Within PBE0@PBE, Ba2O5S (space group C2/m, #12) is found to have a calculated band-gap energy of 5.74 eV.
Within GW (G₀W₀@PBE), Mo2S6W (space group Cm, #8) is found to have a calculated band-gap energy of 1.20 eV.
A sheet of Sn2ZnO3 (space group P21/m) (1 layer) was studied in r2SCAN+D3(BJ) (remark: doubtful: it relaxed to a cell whose proportions differ from the given one's by over 8%), where its calculated band-gap energy equals 2.67 eV.
Within PBE, Al3As2O12P (space group C2, #5) is found to have a calculated band-gap energy of 4.19 eV.
Ba2ClNaO6 (space group Fm-3m, #225) was studied in PBE+D3(BJ), where its calculated band-gap energy equals 0.58 eV.
The (100) surface of KMgSb (space group P4/nmm) (19.4 Å film) was studied in vdW-DF-cx, where its calculated band-gap energy equals 1.12 eV.
Within HSE06@PBE, ordered Mg0.5Hg0.5S (space group P-4m2, #115) is found to have a calculated band-gap energy of 2.12 eV.
Within HSE06@PBE, the AlB3N2P2(010) surface (space group Cm, #8) (6.1 Å film) is found to have a calculated band-gap energy of 1.81 eV.
A 2D form of ordered In0.5Ga0.5S0.25Se0.75 (space group Cm, #8) (1 layer) was studied in PBE0@PBE, where its calculated band-gap energy equals 3.21 eV.
A sheet of 1T-SnSe2 (space group P-3m1) (2 layers) was studied in rev-vdW-DF2, where its calculated band-gap energy equals 0.57 eV. When bulk SnSe2 (1T layered hexagonal (trigonal), P-3m1) is measured, the band gap is 1.0 eV (optical absorption).
Within HSE06@PBE, the (110) surface of InAlN2 (space group I-42d) (6.6 Å film) is found to have a calculated band-gap energy of 2.02 eV. As measured, Al0.5In0.5N (alloy, wurtzite, P63mc) has an optical gap of 2.56 eV (film, sputtered on sapphire, degenerate n-type 10^20-10^21 cm-3, Burstein-Moss shifted).
zinc-blende aluminium antimonide was studied in PW91, where its calculated band-gap energy equals 1.24 eV. As measured, it has a band gap of 1.6 eV (zincblende, 0 K).
Within PBEsol, the (100) surface of chromium(III) tantalate (CrTaO4) (space group Pmn21, #31) (4.5 Å film) (remark: doubtful: the gap is so narrow that the bands may be crossed or inverted) is found to have a calculated band-gap energy of 0.13 eV. As measured, bulk CrTaO4 (alloy, P42/mnm) has a band gap of 2.82 eV (UV-vis diffuse reflectance).
Within r2SCAN+D4, the (110) surface of ZnTe (space group F-43m) (13.1 Å film) is found to have a calculated band-gap energy of 2.19 eV. In experiments on bulk ZnTe (F-43m), the band gap is 2.26 eV (298 K).
Within PBE0@PBE, a sheet of TlAlBr4 (space group C2/m) (1 layer) is found to have a calculated band-gap energy of 4.20 eV.
the CoNi3Si4(100) surface (space group P21/m, #11) (7.7 Å film) was studied in PBE, where its calculated band-gap energy equals 0.00 eV.
the AsBiGaIn(11-20) surface (space group R3m, #160) (8.9 Å film) was studied in PBE, where its calculated band-gap energy equals 0.51 eV.
A 2D form of 2H-tantalum disulphide (1 layer) was studied in vdW-DF-C09, where its calculated band-gap energy equals 0.00 eV.
Within HSE06, a 2D form of ordered W0.5Mo0.5Te2 (space group Pmmn, #59) (2 layers) is found to have a calculated band-gap energy of 1.43 eV.
Within PBE0@PBE, silicon(IV) oxide (SiO2) (space group I-4, #82) is found to have a calculated band-gap energy of 8.21 eV. In experiments on SiO2 (phase not stated), the band gap is 8.8 eV (approximate value).
the α-quartz germanium(IV) oxide(0001) surface (9.5 Å film) was studied in PBE0@PBE, where its calculated band-gap energy equals 6.21 eV. Experimentally, bulk GeO2 (hexagonal, quartz type, P3121) has a band gap of 6.6 eV.
Within PBE, spinel cadmium selenochromite is found to have a calculated band-gap energy of 0.47 eV. As measured, it has an optical gap of 1.32 eV (spinel, 298 K, optical absorption edge).
Within PBE+D3(BJ), AlAs12Ga2In9 (space group Cm, #8) is found to have a calculated band-gap energy of 0.00 eV.
The (010) surface of zirconium orthogermanate (ZrGeO4) (space group Cmmm, #65) (6.7 Å film) was studied in PBEsol, where its calculated band-gap energy equals 1.87 eV.
Within r2SCAN, the (11-20) surface of Hf2ZrCN (space group R3m) (8.1 Å film) is found to have a calculated band-gap energy of 0.00 eV.
Within PBE, the Hf2KLaO6(100) surface (space group Imm2, #44) (8.8 Å film) (remark: doubtful: the cells may differ in a second way, such as a distortion that only some of them made, so their differences needn't come from the stated change) is found to have a calculated band-gap energy of 3.64 eV.
Within PBE, the tetragonal platinous sulfide(101) surface (9.0 Å film) is found to have a calculated band-gap energy of 0.26 eV. In the lab, PtS (tetragonal, B17, P42/mmc) shows a band gap of 0.64 eV (polycrystal, thermal gap, p-type).
Within optB86b-vdW, AgOPTh (space group P4/nmm, #129) is found to have a calculated band-gap energy of 0.00 eV.
AuNiSn2 (space group P-3m1, #164) was studied in LDA, where its calculated band-gap energy equals 0.00 eV.
Within HSE06, the chalcopyrite copper indium disulfide(110) surface (space group I-42d, #122) (3.9 Å film) is found to have a calculated band-gap energy of 2.46 eV. When bulk CuInS2 (chalcopyrite, I-42d) is measured, the band gap is 1.53 eV (single crystal, 300 K, spectroscopic ellipsometry).
Within PBE+D3, Lu2GaAlO6 (space group C2/m) is found to have a calculated band-gap energy of 3.33 eV.
the AlGaO6Te(100) surface (space group P-421m, #113) (6.9 Å film) was studied in r2SCAN, where its calculated band-gap energy equals 1.78 eV.